When Li3Al2 (R-3m) is calculated with PET-MAD (a learned potential that was trained on r2SCAN), at its own relaxed structure and not DFT's, the volume is 16.4 Å³ per atom.

As measured, MoBaO4 (I41/a) has a volume of 16.67 Å³/atom (298 K, diffraction). We ran r2SCAN+rVV10 on scheelite-type MoBaO4 and found that its volume is 16.4 Å³ per atom.

In experiments on MoSrO4 (I41/a), the volume is 14.71 Å³/atom (diffraction). We ran revPBE+D3 on scheelite-type MoSrO4 (I41/a, #88) and found that its volume is 14.9 Å³ per atom.

In the lab, NaInTe2 (I4/mcm) shows a volume of 31.53 Å³/atom (diffraction). When NaInTe2 (I4/mcm) is calculated with DFT-r2SCAN, the volume is 31.8 Å³ per atom.

In experiments on Ru2CeSi2 (I4/mmm), the volume is 17.15 Å³/atom (diffraction). When Ru2CeSi2 (I4/mmm, #139) is calculated with revTPSS, the volume is 16.6 Å³ per atom.

Experimentally, CeTl2P2S7 (P21/c) has a volume of 25.06 Å³/atom (175 K, diffraction). When CeTl2P2S7 (P21/c, #14) is calculated with optB88-vdW, the volume is 25.6 Å³ per atom.

Measurements on Ga4Pb4GeS12 (P-421c) find a volume of 23.43 Å³/atom (293 K, diffraction). We ran DFT-PBEsol on Ga4Pb4GeS12 (P-421c, #114) and found that its volume is 23.1 Å³ per atom.

Experiment gives Li2CO3 (C2/c) a volume of 9.74 Å³/atom (diffraction). We ran PET-OMat (a learned potential that was trained on PBE), at its own relaxed structure and not DFT's on zabuyelite (Li2CO3) (C2/c) and found that its volume is 10.1 Å³ per atom.

In experiments on In2SrO4 (Pnma), the volume is 13.10 Å³/atom (diffraction). When In2SrO4 (Pnma, #62) is calculated with B3LYP, the volume is 13.7 Å³ per atom.

Experimentally, ErAu2 (I4/mmm) has a volume of 19.94 Å³/atom (diffraction). When ErAu2 (I4/mmm) is calculated with B3LYP, the volume is 21.5 Å³ per atom.

We ran r2SCANh on NiLuC2 (Amm2, #38) and found that its volume is 11.4 Å³ per atom.

In experiments on InAgCs2Cl6 (Fm-3m), the volume is 28.68 Å³/atom (213 K, diffraction). We ran HSE06+D3 on cubic InAgCs2Cl6 and found that its volume is 28.2 Å³ per atom.

When TaLiO3 (R3c) is measured, the volume is 10.57 Å³/atom (293 K, diffraction). When ferroelectric TaLiO3 is calculated with HSE06+D3, the volume is 10.2 Å³ per atom.

When Tl2Te (C2/c) is measured, the volume is 32.68 Å³/atom (293 K, diffraction). We ran vdW-DF-cx on Tl2Te (C2/c) and found that its volume is 32.3 Å³ per atom.

We ran r2SCAN+D3 on Au2LaGe2 (I4/mmm, #139) and found that its volume is 20.6 Å³ per atom.

Experimentally, Pt2Ho (Fd-3m) has a volume of 18.19 Å³/atom (diffraction). When cubic Laves phase Pt2Ho is calculated with revPBE+D3, the volume is 18.0 Å³ per atom.

When CuI (F-43m) is measured, the volume is 27.74 Å³/atom (diffraction). When gamma-CuI (F-43m) is calculated with BEEF-vdW, the volume is 29.3 Å³ per atom.

Experimentally, InKSe2 (C2/c) has a volume of 31.17 Å³/atom (diffraction). We ran revPBE+D3 on InKSe2 (C2/c, #15) (remark: it relaxed far from the starting structure) and found that its volume is 30.5 Å³ per atom.

As measured, GdPd3 (Pm-3m) has a volume of 16.98 Å³/atom (diffraction). When GdPd3 (Pm-3m) is calculated with DFT-HSE06, the volume is 17.5 Å³ per atom.

As measured, TmAu3 (Pmmn) has a volume of 18.83 Å³/atom (diffraction). When TmAu3 (Pmmn) is calculated with DFT-PBEsol, the volume is 18.6 Å³ per atom.

In experiments on CuSm2BaO5 (Pnma), the volume is 14.42 Å³/atom (diffraction). We ran DFT-PBE on green phase CuSm2BaO5 and found that its volume is 14.8 Å³ per atom.

In experiments on VNaO3 (Cc), the volume is 13.74 Å³/atom (diffraction). When alpha-VNaO3 is calculated with RPBE, the volume is 15.9 Å³ per atom.

When GdPdBi (F-43m) is calculated with revPBE+D3, the volume is 24.4 Å³ per atom.

In the lab, CuAs2O4 (P42/mbc) shows a volume of 14.65 Å³/atom (diffraction). We ran B3LYP on CuAs2O4 (P42/mbc) and found that its volume is 17.0 Å³ per atom.